formula, symmetry, functional, enthalpy of formation [eV atom⁻¹], experiment
hexagonal lanthanum bromide, -, r2SCAN+D4, -2.31, formation enthalpy -907.2 kJ/mol
Ba2ZrS4, I4/mmm, BLYP, -2.02, -
Mg48Si34O85(OH)62, Pm, r²SCAN, -2.46, "formation enthalpy -70905 kJ/mol (antigorite, 298 K, natural sample B, slight iron content, drop solution calorimetry)"
Th7Rh3, P63mc, BEEF-vdW, -0.58, "formation enthalpy -757.3 kJ/mol (hexagonal, 298 K)"
NiB, Cmcm, B3LYP, -0.13, formation enthalpy -46 kJ/mol (quoted from thermochemical reference data)
monoclinic WCaSr2O6, P21/c, r2SCAN+rVV10, -3.11, -
Cs2AgVS4, Fddd, GGA-PBEsol, -1.00, -
full-Heusler FeCo2Si, -, LAK, -0.32, "formation enthalpy -154 kJ/mol (powder, 298 K, high-temperature direct synthesis calorimetry)"
B6P, R-3m, HSE06, -0.33, "formation enthalpy -129.7 kJ/mol (298 K, from white phosphorus; uncertainty up to 25 kcal/mol; assumed Debye temperature used, vapour equilibrium)"
orthorhombic HgCs2Se2, Pbam, vdW-DF2, -0.92, -
tetragonal manganese germanium diarsenide (MnGeAs2), I-42d, GGA-PBE, 0.02, -
monoclinic copper(II) fluoride, -, "PET-OMATPES (a learned potential that was trained on r2SCAN), at its own relaxed structure and not DFT's", -1.84, "formation enthalpy -1.885 eV/atom (single crystal, 298.15 K)"
tetragonal iron trigallide (FeGa3), P42/mnm, MS2, -0.19, "formation enthalpy -0.257 eV/atom (powder, 298 K, direct synthesis calorimetry)"
CdI2-type titanium dichloride, -, HSE06, -1.83, "formation enthalpy -513.8 kJ/mol, or -1.775 eV/atom (298 K)"
K2Si4O9, P63/m, "PET-OMATPES (a learned potential that was trained on r2SCAN), at its own relaxed structure and not DFT's", -2.86, "K2Si4O9 (triclinic, P-1): formation enthalpy -4315.8 kJ/mol, or -2.982 eV/atom (298 K)"
HgIn2Se4, I-4, optB86b-vdW, -0.42, -
NaCl-type potassium bromide, -, HSE06, -1.90, formation enthalpy -394 kJ/mol (298 K)
β-K3AlF6, I4/m, LDA, -3.40, "K3AlF6 (I41/a): formation enthalpy -795 kcal/mol, or -3.45 eV/atom (298 K)"
CdI2-type VCl2, P-3m1, r2SCAN+U+rVV10, -1.62, formation enthalpy -452 kJ/mol (298 K)
rhombohedral cesium germanium iodide (CsGeI3), R3m, SCAN, -0.90, -
cubic Pt3Li2B, P4332, LAK, -0.59, -
trigonal calcium hydroxide (Ca(OH)2), P-3m1, BLYP, -1.94, "formation enthalpy -2.044 eV/atom (298.15 K, assessed experimental reference value)"
hexagonal PbPt, P63/mmc, HSE06+D3, -0.32, "formation enthalpy -69 kJ/mol (give or take 0.034, by direct synthesis calorimetry)"
wittichenite Cu3BiS3, -, r²SCAN, -0.29, "formation enthalpy -209.9 kJ/mol (298 K, EMF)"